DFT results

When ordered Sn₀.₂Si₀.₈C (P3m1) is calculated with GFN1-xTB (tight binding), the volume per atom is 11.7 Å³ per atom.

Experiment gives AlCu (C2/m) a volume of 14.03 Å³/atom (diffraction). When AlCu (P4/mmm) is calculated with SevenNet-0 (machine-learned potential) (remark: doubtful: it relaxed to a cell whose proportions differ from the given one's by over 8%), the volume per atom is 13.4 Å³ per atom.

We ran DFT-PBEsol on NiCo₃Si₄ (R3) and found that its volume per atom is 10.7 Å³ per atom.

When AuBiH4 (Cmmm) (at 1.5 GPa) is calculated with DFT (LDA), the volume per atom is 12.1 Å³ per atom.